Task: estimate the DFT (PBEsol) result for ThSi2-type YSi₂ (+1.2% biaxial strain in the (001) plane).
Answer: volume per atom 18.9 Å³/atom
As measured, unstrained YSi2 (P6/mmm) has a volume of 17.71 Å³/atom (diffraction).

Q: What does LAK give for cubic SnK₂Cl₆ (Fm3̄m)?
A: The volume per atom is 27.1 Å³/atom.
Experiment gives SnK2Cl6 (Fm-3m) a volume of 27.64 Å³/atom (diffraction).

Task: estimate the MACE-MPA-0 (machine-learned potential) result for ordered Cd₀.₄Hg₀.₂Zn₀.₄Te (R3m).
Answer: volume per atom 34.0 Å³/atom

Task: estimate the r2SCAN meta-GGA result for Pd2AgSn (P4/mmm) (remark: doubtful: it relaxed to a cell whose proportions differ from the given one's by over 8%).
Answer: volume per atom 16.9 Å³/atom

Q: What does DFT (PBEsol) give for ordered Sn₀.₂Ge₀.₈Se₀.₆Te₀.₄ (I4mm) (+1% biaxial strain in the (110) plane)?
A: The volume per atom is 25.3 Å³/atom.

Q: What does CHGNet 0.3.0 (machine-learned potential) give for ordered Pb₂SnSe₁.₅Te₁.₅ (Cm) (at 1.5 GPa)?
A: The volume per atom is 30.6 Å³/atom.

Task: estimate the HSE06 hybrid DFT result for KAgO2 (C2/m).
Answer: volume per atom 16.7 Å³/atom

Q: What does DFT (PBEsol) give for Sr2PdAuIn4 (Amm2)?
A: The volume per atom is 24.4 Å³/atom.

Q: What does rVV10 give for C₁₀Br₂₂ (P1̄) (-1.6% biaxial strain in the (100) plane)?
A: The volume per atom is 24.1 Å³/atom.

Q: What does r2SCAN meta-GGA give for the strontium copper oxide SrCu₂O₂ (I4₁/amd) (+3% biaxial strain in the (100) plane)?
A: The volume per atom is 15.1 Å³/atom.

Task: estimate the OFR2 result for Al2Ga2N3As (P3m1).
Answer: volume per atom 13.4 Å³/atom

Task: estimate the MACE-MPA-0 (machine-learned potential) result for ordered Ta₁.₅Nb₀.₅WAg (Pmm2) (at 3 GPa).
Answer: volume per atom 17.3 Å³/atom

Task: estimate the r2SCAN meta-GGA result for BaPd₂In₅ intermetallic (Immm).
Answer: volume per atom 24.5 Å³/atom

Task: estimate the r2SCAN meta-GGA result for AuLaCaSSe₂ (Cmcm) (at 2 GPa).
Answer: volume per atom 24.1 Å³/atom

Task: estimate the HSE06 hybrid DFT result for Nb2C (P-3m1) (+2.25% biaxial strain in the (10-10) plane).
Answer: volume per atom 14.3 Å³/atom

Task: estimate the r2SCAN meta-GGA result for AuCoS2 (P2/c).
Answer: volume per atom 16.6 Å³/atom